First-principles data

Q: What does HSE12s give for an ultrathin sheet of PtSe<sub>2</sub> in R-3m (5L)?
A: The electron affinity is 4.68 eV.

Task: estimate the DFT-HSE06 result for Ag<sub>2</sub>GaSr<sub>2</sub>(1 0 0) surface in C2/c (15.0 Å thick) (remark: doubtful).
Answer: electronic density of states near the Fermi level (within about 0.2 eV) 0.476 states/eV per atom

Q: What does DFT (LDA) give for BeCd<sub>3</sub>Se<sub>4</sub> in P-43m?
A: The volume is 23.9 Å3/atom.

Task: estimate the EAM (force field) result for Ag<sub>5</sub>Al<sub>2</sub>(10-11) surface in R-3m (10.0 Å thick) (remark: doubtful: the cells may differ in a second way, such as a distortion that only some of them made, so their differences needn't come from the stated change).
Answer: surface formation energy 1.05 J/m2

Q: What does GAM give for a neutral Zr vacancy in CuMnZrS4 in Imma (28-atom cell)?
A: The electronic density of states near the Fermi level (within about 0.4 eV) is 0.430 states/eV per atom, the spin polarization near the Fermi level is 70.48 %, the total spin magnetic moment of the cell is 12.01 μB and the largest single-site spin moment (m<sub>max</sub>) is 3.789 μB.

Task: estimate the r2SCAN+SOC result for the neutral Cd self-interstitial in CdHgSe<sub>2</sub> in I-42d (32-atom host supercell, chemical potentials taken from the elemental phases) (remark: doubtful: it includes the strain energy of another functional's geometry).
Answer: energy of formation 1.01 eV

Task: estimate the DFT-HSE06 result for AlGa<sub>3</sub>La<sub>4</sub>O<sub>12</sub> in P-1.
Answer: transverse sound velocity v<sub>t</sub> of the polycrystalline aggregate 3.676 km s⁻¹ and Debye temperature Θ<sub>D</sub> from the average sound velocity 539.2 K

Task: estimate the DFT-r2SCAN result for Co<sub>2</sub>GeHfSi in Cmcm.
Answer: volume 13.6 Å3/atom

Task: estimate the r2SCAN+D4 result for Ag<sub>3</sub>Cu(11-20) surface in P-6m2 (4.2 Å thick).
Answer: electronic density of states near the Fermi level (within about 0.2 eV) 0.270 states/eV per atom

Task: estimate the DFT-r2SCAN result for Pd<sub>7</sub>Pt<sub>2</sub>(11-20) surface in P-31m (4.8 Å thick).
Answer: surface formation energy 1.78 J/m2

Task: estimate the DFT-r2SCAN result for As<sub>5</sub>Sc<sub>4</sub>Ti(1 0 0) surface in I4/m (8.4 Å thick).
Answer: mean nearest-neighbour (NN) spacing 2.593 Å, extent of the slab's atomic coordinates along the surface normal 8.060 Å and min. internuclear distance 2.434 Å

Task: estimate the DFT-r2SCAN result for TiAl3-type Pd<sub>3</sub>V (remark: not the ground state).
Answer: electronic density of states near the Fermi level (within about 0.2 eV) 0.746 states/eV per atom, Fermi-surface average of v<sub>F</sub> 3.426 10⁵ m/s, spin polarization near the Fermi level 47.70 % and largest single-site spin moment (m<sub>max</sub>) 1.185 μB

Task: estimate the DFT-HSE06 result for the (100) surface of HfNb2Si2 in P4/mbm (10.2 Å film).
Answer: electron work function 4.06 eV

Q: What does SOGGA give for a neutral Y vacancy in YNiO3 in R-3c (40-atom cell, from the pure elements) (remark: doubtful: it includes the strain energy of another functional's geometry)?
A: The energy of formation is 10.00 eV.

Task: estimate the DFT-PBEsol result for AlC<sub>2</sub>Hf<sub>4</sub>Te(11-20) surface in P-6m2 (6.7 Å thick).
Answer: electron work function 3.66 eV

Q: What does EAM (force field) give for AlCuTi in P-6m2 (remark: doubtful: it relaxed to a cell whose proportions differ from the given one's by over 8%)?
A: The Voigt–Reuss–Hill shear modulus is 22.63 GPa, the Hill-averaged Young's modulus is 59.95 GPa, the C11 is 84.01 GPa, the C12 is 42.69 GPa, the C13 is 25.80 GPa and the C33 is 169.8 GPa.

Q: What does DFT-HSE06 give for a S-for-O substitution (next to 3 Lu) in La<sub>2</sub>LuO<sub>6</sub>Sc in P-6m2 (1-in-24 replacement)?
A: The lattice parameter along the a axis is 3.846 Å, the lattice constant c is 12.42 Å, the mean dopant-site bond length (CN = 3) is 2.451 Å and the volume change per atom is 2.161 %.

Task: estimate the DFT-HSE06 result for Ca3WO6 in R-3.
Answer: computed band-gap energy 4.91 eV
As measured, Ca3WO6 (P21/c) has a band gap of 3.6 eV (powder, diffuse reflectance).

Q: What does DFT-HSE06 give for Al<sub>4</sub>Ir<sub>2</sub>NiRu(1 1 0) surface in P4mm (6.3 Å thick) (remark: doubtful: it includes the strain energy of another functional's geometry)?
A: The surface formation energy is 2.32 J/m2.

Task: estimate the DFT-HSE06 result for O<sub>2</sub>Zr<sub>3</sub> in R-3c.
Answer: electronic density of states near the Fermi level (within about 0.4 eV) 0.172 states/eV per atom

Task: estimate the DFT-r2SCAN result for a neutral vacant Al site in AlGe<sub>7</sub>Zr<sub>4</sub> in C2 (simulation box of 48 atoms).
Answer: mean outward relaxation of the nearest neighbours around the defect -0.018 Å and maximum displacement of a host atom from its unrelaxed position 0.088 Å

Q: What does SevenNet-0 (machine-learned potential) give for HfOZr in P3m1?
A: The bulk elastic modulus is 250 GPa.

Q: What does HISS give for the (110) surface of Ti5Te4 in I4/m (21.4 Å film)?
A: The computed band-gap energy is 0.00 eV.

Task: estimate the DFT-r2SCAN result for a neutral Mo-on-Hf antisite (8-fold site) in Ge<sub>6</sub>Hf<sub>5</sub>Mo<sub>5</sub> in P321 (simulation box of 32 atoms).
Answer: electronic density of states near the Fermi level (within about 0.4 eV) 0.636 states/eV per atom

Task: estimate the r2SCAN+rVV10 result for a neutral Cl vacancy in SrTlSCl in R3m (28-atom cell).
Answer: mean outward relaxation of the nearest neighbours around the defect 0.008 Å and maximum displacement of a host atom from its unrelaxed position 0.066 Å

Q: What does DFT-PBEsol give for Ba<sub>4</sub>Cd<sub>3</sub>Mg in Im-3m?
A: The electronic density of states near the Fermi level (within about 0.4 eV) is 0.841 states/eV per atom, the Voigt–Reuss–Hill shear modulus is 12.98 GPa, the Hill-averaged Young's modulus is 32.60 GPa, the maximum zone-centre phonon frequency ω<sub>max</sub> of the modelled cell is 154.7 1/cm, the formation energy referenced to the Pmma phases of BaMg and BaCd is 4.724 meV/atom and the polycrystalline Poisson's ratio ν (Hill average) is 0.256.

Task: estimate the DFT (LDA) result for Mo<sub>5</sub>Nb<sub>6</sub>W(0 0 1) surface in Immm (6.8 Å thick).
Answer: electron work function 4.41 eV

Task: estimate the TM result for BiIrTe in P2<sub>1</sub>3 (remark: doubtful: the k-points may have missed a band edge, or a crossing of bands).
Answer: computed widest gap in the density of states around E<sub>F</sub> 0.669 eV and computed E<sub>gap</sub> (HOMO-LUMO) 0.669 eV

Task: estimate the PET-OMAD-S (machine-learned potential) result for Y3CuAl3Ge2 in P-62m.
Answer: C44 71.45 GPa, polycrystalline Poisson's ratio ν (Hill average) 0.268, isotropic aggregate V<sub>P</sub> 5.159 km s⁻¹, transverse sound velocity v<sub>t</sub> of the polycrystalline aggregate 2.903 km s⁻¹ and Debye temperature Θ<sub>D</sub> from the average sound velocity 359.7 K

Task: estimate the HSEsol result for Se substituting for S (4-fold site) in BaCe2ZnS5 in I4/mcm (1 in 20) (remark: doubtful: the cells may be in different spin or electronic states, so their differences needn't come from the stated change).
Answer: computed widest gap in the density of states around E<sub>F</sub> 1.757 eV and computed E<sub>gap</sub> (HOMO-LUMO) 1.757 eV

Q: What does HISS give for GeSe<sub>5</sub>Sn<sub>4</sub>(1 1 0) surface in I4 (13.1 Å thick)?
A: The computed direct gap E<sub>g</sub>,dir is 1.046 eV.

Task: estimate the TM result for AlLa<sub>2</sub>Si in P2<sub>1</sub>/m.
Answer: electronic density of states near the Fermi level (within about 0.2 eV) 0.926 states/eV per atom